crystal & space group & case & measured & functional & remark & calculated smallest direct gap [eV] \\
\hline
scandium orthoaluminate & I4/mcm & - & - & PBEsol & - & 2.746 \\
tetrabromosilane & P21/c & - & - & r2SCAN+D3(BJ) & - & 4.752 \\
wurtzite GaAs & P63mc & +2% biaxial strain in the (10-10) plane & unstrained GaAs (zincblende, F-43m): band gap = 1.4 eV & HSE06@PBE & - & 0.831 \\
In3Al2GaSe4Te2 & - & atomically thin sheet, uniaxial strain of +0.75% parallel to the shortest primitive vector & - & PBE+D4 & - & 1.586 \\
Sr2NCl & R-3m & +2% biaxial strain in the (0001) plane & - & r2SCAN & - & 2.152 \\
In3AlAs4 & Pmm2 & - & - & r2SCAN & - & 0.413 \\
ordered LiCl0.5Br0.5 & P3m1 & biaxially strained by +2% in the (0001) plane & - & PBE & - & 5.271 \\
Cd5ZnSSe5 & Pm & ε = +3.6% along [010], all other strain components zero & - & HSE06@PBE & - & 1.222 \\
MoSeTe & P-6m2 & +3.6% shear strain between [11-20] and [1-100] & - & HSE06@PBE & - & 1.086 \\
Ge3Si3N8 & C2 & +2.4% uniaxial strain along [001], other dimensions held & - & HSE03 & - & 4.140 \\
Bi3SbTe6 & R3m & - & - & SCAN & doubtful: the gap is so narrow that the bands may be crossed or inverted & 0.105 \\
MgCdZn2S4 & P3m1 & - & - & PBEsol & - & 1.611 \\
indium zinc sulfide & I-4 & - & ZnIn2S4 (hexagonal, P63mc): optical gap = 2.44 eV (powder, hydrothermal flower-like particles about 1 um across, approximate value, UV-vis diffuse reflectance) & HSE06@PBE & - & 2.574 \\
Sc4In3N7 & C2/m & - & - & HSE06 & - & 1.986 \\
silicon dioxide & P213 & +2.4% uniaxial strain parallel to [110] & unstrained SiO2 (P42/mnm): optical gap = 8.75 eV (single crystal, 290 K, optical absorption threshold) & revTPSS & - & 5.950 \\
21R-carborundum & - & - & SiC (cubic, F-43m): smallest direct gap = 6.0 eV (300 K) & GFN1-xTB (tight binding) & - & 2.968 \\
trigonal dilithium hexafluorozirconate & - & - & - & PBE0@PBE & - & 10.44 \\
Bi2As4SeTe8 & Cm & - & - & r2SCAN+D3(BJ) & - & 0.500 \\
ordered Ga0.75Al0.25P & Amm2 & under 1.5 GPa & - & GW (G0W0@PBE) & - & 2.131 \\
ordered Cd0.25Zn0.75O & P3m1 & - & Cd0.25Zn0.75O (alloy, P63mc): band gap = 2.46 eV (film, near-band-edge luminescence) & HSE06@PBE & - & 1.729 \\
ordered Ge0.1Si0.9 & R3m & - & - & GFN1-xTB (tight binding) & - & 1.152 \\
Sc3InAl2N6 & C2 & -1% uniaxial strain parallel to [001] & - & PBE0 & - & 3.674 \\
WMoS2Te2 & P3m1 & ε = +1.6% along [1-100], all other strain components zero & - & HSE06@PBE & - & 1.782 \\
rock-salt zinc(II) oxide & Fm-3m & - & ZnO (P63mc): band gap = 3.37 eV (300 K) & HSE06@PBE & - & 3.399 \\
tausonite (strontium titanium oxide) & - & - & smallest direct gap = 3.85 eV (spectroscopic ellipsometry at room temperature) & HSE06 & - & 3.623 \\
ordered Ba0.5Ca0.5F2 & P4/mmm & - & - & TPSS & - & 7.126 \\
ordered Si0.75Ge0.25O2 & Pmmm & - & - & PBEsol & - & 3.483 \\
GaAlN2 & P3m1 & +1% uniaxial strain along [0001] & - & PBE & - & 2.812 \\
PbSb2Te4 & R-3m & biaxially strained by +1.5% in the (0001) plane & - & optB88-vdW & - & 0.228 \\
Ag2CuBr3 & P-3m1 & - & - & PBEsol & doubtful: the gap is so narrow that the bands may be crossed or inverted & 0.147 \\
rhombohedral molybdenum(IV) sulfide & - & under 1.5 GPa & - & GW (G0W0@PBE) & - & 2.310 \\
Li2Ca2AsSb & P4mm & - & - & r2SCAN & - & 1.250 \\